Computed values

SrGeO3 (Pm-3m) / DFT (r2SCAN) / V/N: 11.0 A^3/atom; vs experimental value: SrGeO3 (C2/c): volume 15.91 Å³/atom (293 K, diffraction)
La2Co3Sn (R-3m) / DFT (r2SCAN) / V/N: 20.1 A^3/atom